Crystal  Symmetry  Case  experiment  Method  Remark  Result
SiTi  Cmmm, orthorhombic  neutral H in an interstitial position, 32-site supercell, μ_Si at the Si-rich limit  -  MACE-MPA-0 (machine-learned potential)  -  formation energy 0.4 eV
C2MoSi  P-4m2, tetragonal  -  -  PBE  -  crystallographic density Dx 5.178 g cm⁻³; nearest-neighbor distance averaged over all atoms 1.948 Å; mean separation ⟨d⟩ between silicon and its 4 closest neighbors 1.916 Å; mean separation ⟨d⟩ between molybdenum and its 4 closest neighbors 2.044 Å
wurtzite GaP  P63mc  (11-20) surface, 5.7 Å film  -  PBEsol  -  nearest-neighbor distance averaged over all atoms 2.326 Å; film thickness t from the outermost nuclear positions 4.212 Å; minimum nearest-neighbour distance 2.299 Å
WZ AsGa  -  (11-20) facet, thickness t = 10.0 Å  AsGa (F-43m): surface energy 0.76 J/m² ((110) face, fracture surface energy)  PET-OMat-S (machine-learned potential)  -  surface energy γ 0.5 J/m^2
RhCo  R-3m  -  -  PBE  -  electronic density of states near the Fermi level (within about 0.4 eV) 1.421 states/eV per atom; spin polarization near the Fermi level -30.02 %; largest on-site spin moment 1.877 Bohr magnetons
hcp Tb  -  -  band gap 0 eV (a metal, no gap)  PBE  -  theoretical bandgap energy 0.0 eV
In4AlP2As3  R3m  Cd substituting for In (site 2 of 4), 25% Cd  -  PBE  -  theoretical energy gap between occupied and unoccupied states 0.000 eV
AlInN2  I-42d, tetragonal  (110) facet, thickness t = 10.0 Å  -  PBE+rVV10L  doubtful: it includes the strain energy of another functional's geometry  surface energy γ 2.0 J/m^2
CdZn11  Pmm2, orthorhombic  neutral Zn vacancy (site 4 of 7), calculated in a cell of 24 atoms  -  PBE  -  average outward relaxation of the first-neighbor shell around the defect -0.051 Å; largest host-atom relaxation distance 0.106 Å
alpha-cristobalite SiO2  P41212  -  formation enthalpy -216.9 kcal/mol, or -3.135 eV/atom (α-cristobalite, 298 K)  MACE-MPA-0+D3(BJ) (machine-learned potential)  -  E_form -3.0 eV atom⁻¹
BiKTl2  Fm-3m, cubic  -  -  PET-MAD-S 1.6 (machine-learned potential)  -  volume 33 Å3/atom
Ba2MoO6Zn  Fm-3m, cubic  (110) facet, thickness t = 11.6 Å  -  PBE  -  VBM depth below vacuum 5.4 eV
AsGeHgN  P3m1, trigonal  (11-20) facet, thickness t = 3.9 Å  -  PBEsol+D3(BJ)  doubtful: it includes the strain energy of another functional's geometry  surface energy γ 0.7 J/m^2
IrPtSi2  Pmc21  (010) surface, 12.0 Å film  -  PBEsol  -  vacuum work function 4.8 eV
MoSSe3W  Cm, monoclinic  -  -  PBE+D3(BJ)  -  cell parameter a 25.91 Å; unit-cell parameter b 3.247 Å; c 5.617 Å
C3Si5  Cm, monoclinic  (010) facet, thickness t = 8.0 Å  -  r²SCAN  doubtful: it includes the strain energy of another functional's geometry  surface energy γ 1.2 J/m^2
O6Pt3Zn  Cmmm, orthorhombic  neutral O vacancy (4-fold site), 30 atoms per supercell, pure elements as reference  -  r²SCAN  -  formation energy 3.1 eV
NNi3Ru  C2/m, monoclinic  (010) facet, thickness t = 11.8 Å  -  r2SCAN+rVV10  -  electronic density of states near the Fermi level (within about 0.2 eV) 0.900 states/eV per atom
BiS3Sb  Cm, monoclinic  ultrathin sheet, thickness of 2 layers  -  HSE06@PBE  doubtful  E_vac − E_CBM 5.0 eV
B6CoFeNi4  Cm, monoclinic  -  -  LDA  doubtful: it includes the strain energy of another functional's geometry  E_form -0.3 eV atom⁻¹
B3 BeS  -  (110) facet, thickness t = 20.7 Å  -  PBEsol  -  VBM depth below vacuum 6.4 eV
alpha-GeSe  -  ultrathin sheet, thickness of 4 layers  GeSe (Pnma): band gap 1.26 eV (nanostructure, 4 layers, diffuse reflectance)  rVV10  -  theoretical bandgap energy 1.0 eV
O4TiW  P-421m, tetragonal  (001) facet, thickness t = 11.6 Å  -  LDA  -  surface energy γ 2.0 J/m^2
scheelite-type GeO4Th  -  (001) facet, thickness t = 14.3 Å  -  LDA  -  VBM depth below vacuum 7.1 eV
NbBi  I41md  (110) surface, 5.5 Å film  -  AM05  -  vacuum work function 4.2 eV
epsilon-H2Hf  -  neutral Hf vacancy, 48-site supercell, μ_H at the H-rich limit  -  r²SCAN  -  formation energy -0.1 eV
AlTi3  P63/mmc, hexagonal  Si-on-Al substitution, 1 of 6 replaced  -  PBEsol  -  cell parameter a 5.666 Å; c 4.584 Å; mean dopant-site bond length (CN = 12) 2.787 Å; relative change in mean atomic volume -1.248 %
Cd3Hg2S3Se2  R3m, rhombohedral  I-on-S substitution (next to 4 Cd), 1 of 12 replaced  -  LDA  doubtful: it includes the strain energy of another functional's geometry  substitution energy 0.6 eV
zinc-blende AlP  F-43m  -  band gap 2.4 eV (cubic, 298 K)  PBE  -  theoretical largest energy gap near the Fermi level 1.630 eV; theoretical energy gap between occupied and unoccupied states 1.630 eV
3R-MoSe2  -  ultrathin sheet, thickness of 2 layers  -  r²SCAN  -  electron band mass 0.68 m_0
TiSiC2  R3m  (11-20) surface, 4.8 Å film  -  PBEsol  doubtful: the gap is so narrow that the bands may be crossed or inverted  theoretical bandgap energy 0.1 eV
CaP2Pd2  I4/mmm, tetragonal  neutral Ca vacancy, 25 atoms per supercell, pure elements as reference  -  PBEsol  -  formation energy 3.4 eV